Computed values

[BEEF-vdW] Cs2YScSe4 [P-3m1], +1.2% isotropic strain within the (11-20) plane: energy relative to the unstrained cell = 1.940 meV/atom, mean in-plane stress, positive in tension = 0.838 GPa
[PBEsol] Zn3STe2 [P3m1] (remark: without LO-TO splitting): top optical phonon = 319 cm⁻¹
[r2SCAN] AuRh7 [Fm-3m]: energy of formation = 0.1 eV per atom
[PBEsol] Au4Ga3Sb3 [P3m1]: density of states within about 0.2 eV of the Fermi level = 0.379 states/eV per atom
[LDA] YInGaN3 [Imm2]: computed smallest direct gap = 0.685 eV
[rev-vdW-DF2] SO2 [Aea2]: onset of strong absorption (10 per μm) = 3.398 eV, reflectance at 589 nm = 9.352 %, refractive index at 589 nm = 1.881, extinction coefficient at 589 nm = 0.000, refractive index at 193 nm = 1.651, extinction coefficient at 193 nm = 0.018 [experimental value: SO2 (Aea2): refractive index 1.48 (film, at 670 nm, 85 K, two-angle laser interferometry)]
[r2SCANh] 4H-Ge [P63/mmc], +1.5% [11-20]/[1-100] shear strain: computed band gap = 0.6 eV
[r2SCAN] W2Mo2CrN5 [P3m1], P = 5 GPa: density of states within about 0.4 eV of the Fermi level = 0.638 states/eV per atom
[HISS] MgZrAg [P4/nmm]: computed band gap = 0.0 eV
[r2SCAN] La3FeAl2O9 [Cmmm]: volume = 11 Å³ per atom
[HSE06@PBE] Ge2SnSiO8 [Imm2]: computed band gap = 3.7 eV
[HSE06] Mg3La3NiPd2 [P-62m]: volume = 24 Å³ per atom